DFT results

- As1 B4 N1 P2 in Pm: r2SCANh cell volume per atom 10.5 Å3/atom
- Cu3 S2 Tl1 in C2/m: PET-OMat-S (machine-learned potential) cell volume per atom 18.3 Å3/atom
- ZrAuZn in Amm2: HISS cell volume per atom 17.8 Å3/atom
- MAX-phase V$_2$GeC: PET-OMat-S (machine-learned potential) cell volume per atom 11.9 Å3/atom
- Al3 Fe5 in Im-3m: OFR2 cell volume per atom 11.1 Å3/atom
- Ag1 Al2 Cu1 S4 in I-42m: HSE06 cell volume per atom 19.9 Å3/atom
- N1 Ti2 in P-3m1: BEEF-vdW cell volume per atom 12.5 Å3/atom; vs lab value: N1 Ti2 (I41/amd): volume = 12.58 Å³/atom (diffraction)
- Zr3AgZn2 in P4/mmm: PBEsol cell volume per atom 18.3 Å3/atom
- Hf1 Mo3 Nb1 Ta1 in Cmm2: r2SCAN cell volume per atom 17.1 Å3/atom
- CoSi2 in I4/mcm: r2SCAN cell volume per atom 11.8 Å3/atom; vs lab value: CoSi2 (Fm-3m): volume = 12.87 Å³/atom (diffraction)
- Ag1 Sc1 Se2 in R-3m: HSE06 cell volume per atom 26.7 Å3/atom
- Ag1 Ni3 in Pmm2: PBEsol cell volume per atom 12.0 Å3/atom
- Cu1 S2 Sc1 in I-42d: HSE12s cell volume per atom 21.4 Å3/atom; vs lab value: Cu1 S2 Sc1 (P3m1): volume = 18.40 Å³/atom (diffraction)
- ordered Ta$_{1.5}$Nb$_{0.5}$Ni in Fmm2: OFR2 cell volume per atom 15.3 Å3/atom
- CsTlSnF6 in P312: r2SCAN cell volume per atom 23.4 Å3/atom
- InAl2P3 in Imm2, at 4 GPa: r2SCAN cell volume per atom 21.1 Å3/atom
- Cr1 Rb1 S2 in R3m, (10-10) in-plane biaxial strain of +1%: PBEsol cell volume per atom 21.0 Å3/atom
- Ir6 Ta1 W1 in P-6m2: r2SCAN cell volume per atom 14.6 Å3/atom
- P2 Se5 in Fdd2: r2SCAN cell volume per atom 35.4 Å3/atom; vs lab value: P2 Se5 (P21/c): volume = 26.97 Å³/atom (295 K, diffraction)
- Li3 O4 Ta1 in C2/m: LDA cell volume per atom 9.0 Å3/atom; vs lab value: Li3 O4 Ta1 (C2/c): volume = 9.43 Å³/atom (293 K, diffraction)
- Au1 O3 Se1 in P-1: BEEF-vdW (remark: doubtful: it relaxed to a cell whose proportions differ from the given one's by over 8%) cell volume per atom 19.3 Å3/atom
- Cs2 F5 Zn1 in P4/mmm, (001) in-plane biaxial strain of -2%: MS-PBEl cell volume per atom 22.5 Å3/atom
- Mg1 O3 Zn2 in P-3m1: PBEsol+U cell volume per atom 9.6 Å3/atom
- InGaAl2Sb4 in Amm2: LDA cell volume per atom 29.5 Å3/atom
- B4 V1 Zr2 in Immm, (001) in-plane biaxial strain of -1.2%: PET-OMAD-S (machine-learned potential) cell volume per atom 10.6 Å3/atom
- SnSi4Ge2C in Cm: optPBE-vdW cell volume per atom 19.8 Å3/atom
- ordered In$_{0.25}$Al$_{0.75}$P$_{0.75}$As$_{0.25}$ in P3m1: r2SCAN cell volume per atom 22.4 Å3/atom
- beta-MoSi2 in P6222, -1.2% biaxial strain in the (10-10) plane: PET-OMat-S+D3(BJ) (machine-learned potential) cell volume per atom 12.8 Å3/atom; vs lab value: unstrained MoSi2 (I4/mmm): volume = 13.42 Å³/atom (diffraction)
- AgPdO2 in Pmmm: r2SCAN cell volume per atom 13.6 Å3/atom
- Al1 Co3 Sc2 in R-3m: MS-B86bl cell volume per atom 14.1 Å3/atom
- ordered Ba$_{0.25}$Sr$_{0.75}$ClBr in I4mm: PET-OMAD-S (machine-learned potential) cell volume per atom 31.0 Å3/atom
- Al1 N2 V1 Zr2 in Imm2: PET-OMat-S (machine-learned potential) cell volume per atom 14.0 Å3/atom